Computed values

We ran DFT (PBEsol) on Mg2Si in Fm-3m (+1% biaxial strain in the (001) plane) (remark: doubtful: the gap is so narrow that the bands may be crossed or inverted) and found that its calculated minimum vertical band gap is 1.752 eV. In experiments on unstrained Mg2Si (Fm-3m), the smallest direct gap is 2.17 eV (roughly, at 77 K, by reflectivity).
We ran GW (G₀W₀@PBEsol) on Na2SrAsF in P4/mmm and found that its calculated minimum vertical band gap is 1.503 eV.
We ran TPSSh on Zn3NF3 in Pm-3m and found that its calculated minimum vertical band gap is 3.813 eV.
When zinc germanate in Imma (in the Zn2ZrO4 lattice) is calculated with HISS, the calculated minimum vertical band gap is 3.732 eV. Experiment gives unstrained Zn2GeO4 (R-3) a band gap of 4.4 eV (powder, diffuse reflectance).
When strontium carbonate in R3m (-1.5% strain applied along the [0001] axis) is calculated with hybrid DFT (HSE06), the calculated minimum vertical band gap is 6.547 eV, the elastic strain energy is 0.622 meV per atom and the σ (uniaxial, tension positive) is -0.700 GPa.
When In3Al2AsSb4 in R3m is calculated with hybrid DFT (HSE06), the calculated minimum vertical band gap is 0.267 eV.
When CaMg2Te3 in P-3m1 is calculated with TASK, the calculated minimum vertical band gap is 3.669 eV.
When Ba3Lu4O9 in R3 (-0.75% strain applied along the [1-100] axis) is calculated with r2SCAN+SOC, the calculated minimum vertical band gap is 3.771 eV. Experimentally, unstrained Ba3Lu4O9 (R3) has a band gap of 5.64 eV (powder, diffuse reflectance).
We ran evGW0@r2SCAN on Ge2Sn3S4Se6 in P3m1 and found that its calculated minimum vertical band gap is 1.225 eV.
We ran rSCAN on RbKPdBr4 in Pmmm ([001]–[100] shear strain: +1.12%) and found that its calculated minimum vertical band gap is 1.444 eV.
We ran hybrid DFT (HSE06) on Hg2Zn3Se4Te in R3m (under biaxial strain of -0.5% in the (0001) plane) and found that its calculated minimum vertical band gap is 0.637 eV, its elastic strain energy is 0.419 meV per atom and its average in-plane stress (tensile positive) is -0.500 GPa.
We ran DFT (LDA) on K2SeI4 in I4/mmm and found that its calculated minimum vertical band gap is 1.365 eV.
When Pb3MgSe2Te2 in R3m is calculated with hybrid DFT (HSE06), the calculated minimum vertical band gap is 1.093 eV.
When titanium trisulfide in Cmcm (under biaxial strain of -0.75% in the (010) plane) is calculated with HSE06+D3(BJ), the calculated minimum vertical band gap is 0.894 eV, the elastic strain energy is 1.540 meV per atom and the average in-plane stress (tensile positive) is -1.452 GPa. In experiments on unstrained TiS3 (P21/m), the band gap is 1.3 eV.
We ran hybrid DFT (HSE06) on wurtzite cadmium selenide in P63mc and found that its calculated minimum vertical band gap is 1.536 eV. Experimentally, it has a band gap of 1.7 eV (hexagonal).
When InAl3AsP3 in Amm2 is calculated with hybrid DFT (HSE06), the calculated minimum vertical band gap is 1.818 eV.
We ran DSH on CsRb2At3 in P-3m1 (under biaxial strain of -0.5% in the (0001) plane) and found that its calculated minimum vertical band gap is 5.490 eV.
When Al2SSe2 in Imm2 (in the Ga2SSe2 lattice) is calculated with hybrid DFT (HSE06), the calculated minimum vertical band gap is 3.321 eV.
We ran DFT (PBEsol) on AuScS2 in R-3m and found that its calculated minimum vertical band gap is 1.749 eV.
We ran r2SCANh on LaHfN2I in P21/m (at 2 GPa) and found that its calculated minimum vertical band gap is 2.961 eV.
When ScAs3Se4Te2 in Cm is calculated with HSEsol+SOC, the calculated minimum vertical band gap is 0.757 eV.
When Al3BP3As in Pmm2 (under biaxial strain of -1.5% in the (001) plane) is calculated with DD-RSH-CAM, the calculated minimum vertical band gap is 1.597 eV.
When LuFCl2 in C2/c (at 12 GPa) is calculated with DSH, the calculated minimum vertical band gap is 7.803 eV.
When scheelite-type hafnium silicate (under biaxial strain of -1.2% in the (110) plane) is calculated with DFT (LDA), the calculated minimum vertical band gap is 4.953 eV.